DFT results

Within PBE0, LaO10Pd4Y3 (space group No. 6) ((001) biaxial strain, ε∥ = +2.4%, ε⊥ = 0) is found to have a calculated min. direct gap of 3.580 eV.

Within MS1, CaIrPtSi2 (space group I-4m2) is found to have a cell volume per atom of 16.6 Å³ per atom.

As measured, unstrained AlCu (C2/m) has a volume of 14.03 Å³/atom (diffraction). AlCu (space group No. 221) (+0.8% (001) biaxial strain) was studied in BEEF-vdW (remark: doubtful: the k-mesh, or the interpolation on it, may be too coarse), where its cell volume per atom equals 13.3 Å³ per atom.

In the lab, unstrained AgAlO2 (3-layer polytype, R-3m) shows a band gap of 3.2 eV (powder, diffuse reflectance). alpha-silver aluminum oxide (uniaxial strain ε = -2.25% along [1-100]) was studied in HSE06, where its calculated electronic band gap equals 2.72 eV.

Cs2Ga2BrCl5 (space group P1) was studied in PBEsol, where its longest Cs bond length in the first coordination shell equals 3.840 angstrom.

Within LDA, AlBGaP3 (space group No. 44) (remark: doubtful: it includes the strain energy of another functional's geometry) is found to have an E_form of -0.27 eV/atom.

Within PBEsol, Cu2F6Te (space group No. 162) (remark: doubtful) is found to have a direction-averaged optical dielectric constant of 8.968 and a zero-frequency electronic refractive index (directional average) of 2.995.

Au2Ga2ScSr (space group No. 164) was studied in LDA, where its density of states within about 0.2 eV of the Fermi energy equals 0.487 states/eV per atom.

CeCo2P2 (space group I4/mmm) was studied in r²SCAN (remark: doubtful), where its softest optical mode frequency at q = 0 (negative if unstable) equals 152.4 1/cm.

Al3NiY3Zn2 (space group No. 189) was studied in MACE-MPA-0 (machine-learned potential), where its cell volume per atom equals 19.9 Å³ per atom.

In the lab, FeP (Pna21) shows a volume of 11.65 Å³/atom (diffraction). Within HSEsol, FeP (space group I41md) (remark: doubtful) is found to have a cell volume per atom of 11.6 Å³ per atom.

Cu2S2Se2SnZn (space group No. 31) was studied in r²SCAN0, where its calculated electronic band gap equals 1.92 eV.

Within r²SCAN, Al2Se5 (space group I4/m) is found to have a direction-averaged optical dielectric constant of 8.177 and a zero-frequency electronic refractive index (directional average) of 2.860.

Within BEEF-vdW, C4VW3 (space group No. 25) is found to have a cell volume per atom of 10.3 Å³ per atom.

When unstrained BaNiO3 (P63mc) is measured, the volume is 13.20 Å³/atom (diffraction). barium nickelate (space group No. 186) (uniaxial strain ε = -3% along [11-20]) was studied in mBEEF, where its cell volume per atom equals 13.3 Å³ per atom.

InGaSb2 (space group P2/m) was studied in PET-MAD-S 1.6 (machine-learned potential) (remark: doubtful), where its cell volume per atom equals 26.3 Å³ per atom.